First-principles data

Q: What does AM05 give for monoclinic PtNiGeSi (P2₁/m, #11) (-1.5% uniaxial strain along [010])?
A: The electronic density of states near the Fermi level (within about 0.2 eV) is 0.364 states/eV per atom, the strain-induced change in total energy is 0.780 meV/atom and the uniaxial stress (tension positive) is -1.308 GPa.

Task: estimate the DFT-PBE result for ZrTa2Si6 (C222) (-2.4% biaxial strain in the (010) plane, other dimensions held).
Answer: electronic density of states near the Fermi level (within about 0.2 eV) 0.213 states/eV per atom, strain-induced change in total energy 26.75 meV/atom and direction-averaged in-plane stress σip (positive for tension) -12.28 GPa

Q: What does LAK give for rhombohedral SnSi₄CGe₄ (R3m, #160) (at 3 GPa) (remark: doubtful)?
A: The electronic density of states near the Fermi level (within about 0.2 eV) is 0.048 states/eV per atom.

Task: estimate the vdW-DF-cx result for monoclinic HfTaGe₂Si₂ (C2, #5) (on the lattice of TiTaGe2Si2).
Answer: electronic density of states near the Fermi level (within about 0.2 eV) 0.246 states/eV per atom

Experiment gives Mn3Ge (Pm-3m) an ordered moment of 0.87 μB (powder, for Mn, saturation magnetisation per Mn).
Task: estimate the DFT-r2SCAN result for cubic Mn₃Ge (Pm3̄m, #221).
Answer: electronic density of states near the Fermi level (within about 0.2 eV) 0.830 states/eV per atom, Fermi-surface average of vF 1.791 10⁵ m/s, near-EF spin polarization -57.17 % and maximum site-projected spin moment 2.424 μB

Task: estimate the PBE+D3(BJ) result for trigonal MoReSTe₃ (P3m1, #156) (at 2 GPa).
Answer: electronic density of states near the Fermi level (within about 0.2 eV) 0.489 states/eV per atom

Q: What does DFT-PBEsol give for Ir2PtNi (Pmmm)?
A: The electronic density of states near the Fermi level (within about 0.2 eV) is 1.283 states/eV per atom and the Fermi-surface average of vF is 3.010 10⁵ m/s.

Q: What does DFT-PBEsol give for HfTiN (Cmmm) (+1.2% uniaxial strain along [010])?
A: The electronic density of states near the Fermi level (within about 0.2 eV) is 0.460 states/eV per atom, the strain-induced change in total energy is 2.331 meV/atom and the uniaxial stress (tension positive) is 4.489 GPa.

Task: estimate the PBE+D3(BJ) result for SbVSe4 (P-6m2) (+1% uniaxial strain along [11-20]).
Answer: electronic density of states near the Fermi level (within about 0.2 eV) 0.436 states/eV per atom, near-EF spin polarization -21.44 %, maximum site-projected spin moment 0.972 μB, strain-induced change in total energy 0.716 meV/atom and uniaxial stress (tension positive) 0.897 GPa

Q: What does DFT-PBEsol give for ZrNi2Sb (P63/mmc)?
A: The electronic density of states near the Fermi level (within about 0.2 eV) is 0.740 states/eV per atom.

Q: What does DFT-PBEsol give for rhombohedral MoCoSi₄ (R3̄m, #166) (at 1.5 GPa)?
A: The electronic density of states near the Fermi level (within about 0.2 eV) is 0.412 states/eV per atom.

Task: estimate the DFT-PBEsol result for hexagonal PbSb (P6̄m2, #187).
Answer: electronic density of states near the Fermi level (within about 0.2 eV) 0.548 states/eV per atom and Fermi-surface average of vF 11.31 10⁵ m/s

In the lab, Ba2FeMoO6 (Fm-3m) shows an ordered moment of 4.1 μB (for Fe, 10 K, neutron powder diffraction).
Task: estimate the DFT-PBE result for double perovskite Ba₂FeMoO₆.
Answer: electronic density of states near the Fermi level (within about 0.2 eV) 0.210 states/eV per atom, near-EF spin polarization -100 % and maximum site-projected spin moment 3.713 μB

Task: estimate the DFT-PBE result for hexagonal Au₃InGa₂C₃ (P6̄2m, #189) (remark: doubtful).
Answer: electronic density of states near the Fermi level (within about 0.2 eV) 0.155 states/eV per atom

Task: estimate the LAK result for monoclinic ordered Sn₀.₁₂₅Ge₀.₇₅Si₀.₁₂₅ (Cm, #8) (+1.5% biaxial strain in the (001) plane).
Answer: electronic density of states near the Fermi level (within about 0.2 eV) 0.007 states/eV per atom

Task: estimate the DFT-PBE result for SrAu5 (P6/mmm) (remark: doubtful).
Answer: electronic density of states near the Fermi level (within about 0.2 eV) 0.396 states/eV per atom

Q: What does PBEsol+SOC give for hexagonal Ni₂Ge (P6₃/mmc, #194) (at 10 GPa) (remark: doubtful: the average over energy may be far from the value at the Fermi level itself, and can even change the other way)?
A: The electronic density of states near the Fermi level (within about 0.2 eV) is 0.594 states/eV per atom.

Q: What does DFT-PBE give for CuPt-ordered InAs₀.₅Sb₀.₅ (+1.6% biaxial strain in the (11-20) plane) (remark: doubtful)?
A: The electronic density of states near the Fermi level (within about 0.2 eV) is 0.034 states/eV per atom.

Task: estimate the DFT-PBEsol result for monoclinic ordered PtNiGe₀.₅Si₁.₅ (Pm, #6) (+1% uniaxial strain along [100]).
Answer: electronic density of states near the Fermi level (within about 0.2 eV) 0.255 states/eV per atom, strain-induced change in total energy 0.773 meV/atom and uniaxial stress (tension positive) 1.980 GPa

Task: estimate the PW91 result for hexagonal TaGe (P6₃/mmc, #194).
Answer: electronic density of states near the Fermi level (within about 0.2 eV) 0.784 states/eV per atom and Fermi-surface average of vF 4.329 10⁵ m/s

Task: estimate the LAK result for orthorhombic NiCu₇ (Cmmm, #65).
Answer: electronic density of states near the Fermi level (within about 0.2 eV) 0.350 states/eV per atom

Task: estimate the DFT-PBEsol result for Ca2GaSi (Amm2).
Answer: electronic density of states near the Fermi level (within about 0.2 eV) 0.330 states/eV per atom and Fermi-surface average of vF 4.110 10⁵ m/s

Q: What does DFT-PBE give for cubic La₃InB (Pm3̄m, #221) (on the lattice of La3InC)?
A: The electronic density of states near the Fermi level (within about 0.2 eV) is 0.961 states/eV per atom, the modulus of rigidity (Hill average) is 24.98 GPa, the E_Hill is 64.87 GPa, the elastic constant C11 is 86.29 GPa, the elastic constant C12 is 37.26 GPa and the elastic constant C44 is 25.30 GPa.

Task: estimate the DFT-PBE result for tetragonal FeCo₂Pt₃Ni₂ (P4mm, #99).
Answer: electronic density of states near the Fermi level (within about 0.2 eV) 1.222 states/eV per atom, near-EF spin polarization -56.27 % and maximum site-projected spin moment 2.764 μB

Q: What does PW91 give for rhombohedral CdSnAsBi (R3m, #160) (on the lattice of CdSnSbBi) (remark: doubtful)?
A: The electronic density of states near the Fermi level (within about 0.2 eV) is 0.086 states/eV per atom.

Task: estimate the optB88-vdW result for ReMoS2Te2 (P3m1) (+1% biaxial strain in the (0001) plane).
Answer: electronic density of states near the Fermi level (within about 0.2 eV) 0.592 states/eV per atom, strain-induced change in total energy 1.572 meV/atom and direction-averaged in-plane stress σip (positive for tension) 1.216 GPa

Q: What does DFT-r2SCAN give for Mo6AgPt (Pm-3)?
A: The electronic density of states near the Fermi level (within about 0.2 eV) is 0.739 states/eV per atom.

Task: estimate the DFT-PBE result for alpha-WC (-1% biaxial strain in the (0001) plane).
Answer: electronic density of states near the Fermi level (within about 0.2 eV) 0.135 states/eV per atom, strain-induced change in total energy 5.928 meV/atom and direction-averaged in-plane stress σip (positive for tension) -9.052 GPa

Task: estimate the revPBE result for WNi2Al (Fm-3m).
Answer: electronic density of states near the Fermi level (within about 0.2 eV) 0.668 states/eV per atom and Fermi-surface average of vF 3.826 10⁵ m/s

Task: estimate the DFT (LDA) result for a two-dimensional structure of MoReTe₄.
Answer: electronic density of states near the Fermi level (within about 0.2 eV) 0.365 states/eV per atom

Q: What does DFT-PBE give for tetragonal ordered Ta₂Mo₀.₅W₀.₅Co (P4/mmm, #123)?
A: The electronic density of states near the Fermi level (within about 0.2 eV) is 0.616 states/eV per atom, the near-EF spin polarization is 49.82 % and the maximum site-projected spin moment is 1.086 μB.

In the lab, PdTe2 (P-3m1) shows a plasma energy of 4.5 eV (roughly, in the basal plane, at a low temperature, from the optical conductivity's spectral weight, on a single crystal) and a plasma energy of 4.5 eV (in the basal plane, 10 K, infrared reflectivity).
Q: What does DFT (LDA) give for 1T-PdTe₂?
A: The electronic density of states near the Fermi level (within about 0.2 eV) is 0.478 states/eV per atom, the Fermi-surface average of vF is 6.935 10⁵ m/s, the intraband plasma frequency ωp (isotropic average) is 5.907 eV, the Drude ħω_p (ab-plane component) is 6.060 eV, the unscreened plasma frequency along c is 5.588 eV and the ρ0λ averaged over transport directions is 12.28 10⁻¹⁶ Ω m².